{"compound": "YInN₂", "space_group": "P4/mmm, #123", "method": "r²SCAN", "volume [Å^3/atom]": 13.8}
{"compound": "MnFePdNi₅", "space_group": "P4/mmm, #123", "method": "GGA-PBEsol", "volume [Å^3/atom]": 11.3}
{"compound": "HfV₃", "space_group": "P4/mmm, #123", "method": "GGA-PBE", "volume [Å^3/atom]": 15.7}
{"compound": "TiCr₃Se₆", "space_group": "R3, #146", "method": "GGA-PBEsol", "volume [Å^3/atom]": 18.6}
{"compound": "K₂SnGeI₆", "space_group": "Pm, #6", "method": "PET-MAD-S 1.6 (machine-learned potential)", "volume [Å^3/atom]": 43.4}
{"compound": "ScGaN₂", "space_group": "P4/mmm, #123", "method": "SevenNet-0 (machine-learned potential)", "volume [Å^3/atom]": 10.8}
{"compound": "RuNiGe₂", "space_group": "P4/mmm, #123", "system": "(001) plane strained biaxially by +3%", "method": "SevenNet-0 (machine-learned potential)", "volume [Å^3/atom]": 14.1}
{"compound": "Zn2PI", "space_group": "P3m1", "method": "PBE+D3(BJ)", "volume [Å^3/atom]": 25.3}
{"compound": "In₃P₂Sb", "space_group": "P3m1, #156", "system": "(0001) plane strained biaxially by +2%", "method": "GGA-PBE", "volume [Å^3/atom]": 30.6}
{"compound": "Mg₂Cd₃HgTe₆", "space_group": "Cm, #8", "system": "(100) plane strained biaxially by +3%", "method": "MACE-MPA-0 (machine-learned potential)", "volume [Å^3/atom]": 36.8}
{"compound": "Al₂S₃", "space_group": "R3̄c, #167", "method": "MACE-MPA-0 (machine-learned potential)", "volume [Å^3/atom]": 17.6}
{"compound": "CaZnSSe", "space_group": "P3m1, #156", "method": "GGA-PBEsol", "volume [Å^3/atom]": 26.0}
{"compound": "In₃Ga₂AlN₆", "space_group": "Cm, #8", "system": "at 12 gigapascals", "method": "SevenNet-l3i5 (machine-learned potential)", "volume [Å^3/atom]": 12.7}
{"compound": "SnSiC₂", "space_group": "Pmm2, #25", "method": "DFT-LDA", "volume [Å^3/atom]": 14.4}
{"compound": "Pd₄GeTi", "space_group": "P6̄m2, #187", "system": "at 3 gigapascals", "method": "GGA-PBEsol", "volume [Å^3/atom]": 14.5}
{"compound": "Ir2GeSi", "space_group": "P21", "system": "-1.5% biaxial strain in the (001) plane", "method": "PET-MAD-S 1.6 (machine-learned potential)", "volume [Å^3/atom]": 13.9}
{"compound": "Ni3Al4", "space_group": "C2/m", "system": "-2% uniaxial strain along [010]", "method": "GGA-PBEsol", "volume [Å^3/atom]": 13.9}
{"compound": "Ta₅NbN₆", "space_group": "Imm2, #44", "system": "(001) plane strained biaxially by +0.8%", "method": "GGA-PBE", "volume [Å^3/atom]": 11.7}
{"compound": "SiSn", "space_group": "Cm", "system": "-3% uniaxial strain along [010]", "method": "SevenNet-l3i5 (machine-learned potential)", "volume [Å^3/atom]": 26.9}
{"compound": "Sn3C2Ge", "space_group": "P3m1", "method": "GGA-PBE", "volume [Å^3/atom]": 20.4}
{"compound": "KGeAsCl2", "space_group": "P-6m2", "system": "at 4.5 GPa", "method": "DFT-LDA", "volume [Å^3/atom]": 24.2}
{"compound": "rock-salt GeSe", "system": "at 0.5 gigapascals", "method": "TPSS", "volume [Å^3/atom]": 21.6, "experiment": "GeSe (Pnma) at ambient pressure: volume = 22.91 Å³/atom (diffraction)"}
{"compound": "HfZr₃O₈", "space_group": "P4̄m2, #115", "system": "(110) plane strained biaxially by +1.6%", "method": "SevenNet-0 (machine-learned potential)", "volume [Å^3/atom]": 11.9}
{"compound": "HfZr₄V₂N₇", "space_group": "Cm, #8", "system": "(001) plane strained biaxially by +2%", "method": "PET-MAD-S 1.6 (machine-learned potential)", "volume [Å^3/atom]": 11.5}